formula & space group & case & method & remark & result & measured \\
\hline
Cd7ZnS8 & Amm2 & Ga on the Cd site (GaCd) (site 2 of 5), 1 in 14 & SOGGA & doubtful: it includes the strain energy of another functional's geometry & ΔE_sub 0.63 eV & - \\
post-perovskite CaSnO3 & - & - & HSE & - & average volume per atom 12.2 Å3/atom & CaSnO3 (Pm-3m): volume 10.97 Å³/atom (diffraction) \\
Ir3Co & Imm2 & Mn on the Co site (MnCo), 1 in 9 & r²SCAN & doubtful: it includes the strain energy of another functional's geometry & ΔE_sub -0.48 eV & - \\
WPt5Zn4 & P4/mmm & (101) surface plane, 8.3 Å film & GGA-PBEsol & - & work function φ 5.06 eV & - \\
YIn7 & Fm-3m & Tl on the In site (TlIn) (next to 10 In and 2 Y), 1 in 28 & r²SCAN+SOC & - & ΔE_sub 0.18 eV & - \\
Ba2TiSnO6 & P4/mmm & - & SevenNet-l3i5+D3(BJ) (machine-learned potential) & - & average volume per atom 13.6 Å3/atom & - \\
SrCaIn2Al2Te5Se3 & P1 & - & LDA & doubtful: it includes the strain energy of another functional's geometry & mixing energy relative to SrCaIn2Al2Te8 and SrCaIn2Al2Se8 in the P422 structure 17.43 meV atom⁻¹ & - \\
GdP5 & P2_1/m & La on the Gd site (LaGd), 1 in 6 & HSE & - & calculated maximum gap around the Fermi energy 0.548 eV; calculated HOMO-LUMO energy gap ΔE_HL 0.548 eV; net magnetic moment of the simulation cell (spin only) 35 μ_B; max. atomic spin moment m_s 7.074 μ_B & - \\
HfFeAl5 & P4/mmm & Mo on the Fe site (MoFe), 1 in 4 & mBEEF & doubtful: it includes the strain energy of another functional's geometry & ΔE_sub 1.51 eV & - \\
V12Ga3Sn & Pmmm & neutral Ga vacancy (Vac_Ga) (site 1 of 2), 32-atom cell, from the pure elements & SevenNet-0 (machine-learned potential) & - & defect formation energy 2.66 eV & - \\
Ga2SbAs & Cmmm & - & r²SCAN & - & mixing energy relative to GaAs and GaSb in the P42/mnm structure 19.45 meV atom⁻¹ & - \\
Al8PAs3Sb4 & R3m & - & GGA-PBEsol & - & formation energy -0.24 eV atom⁻¹ & - \\
VMo2TaS8 & Pmm2 & Cr substituting for Mo (site 2 of 2), 1 in 4 & SevenNet-l3i5 (machine-learned potential) & doubtful: it includes the strain energy of another functional's geometry & ΔE_sub 1.10 eV & - \\
NbVB & I4/mmm & (100) surface, 6.6 Å film & r²SCAN & - & work function φ 3.84 eV & - \\
YCuO3 & Pbcm & - & GW (G0W0 from r²SCAN) & - & calculated lowest direct band-gap energy E_dir 2.895 eV & - \\
Ca2MgZn4Ge3 & P-4m2 & In on the Mg site (InMg), 1 in 4 & BEEF-vdW & - & D(E) averaged from about 0.4 eV below to about 0.4 eV above E_F 0.212 states/eV per atom & - \\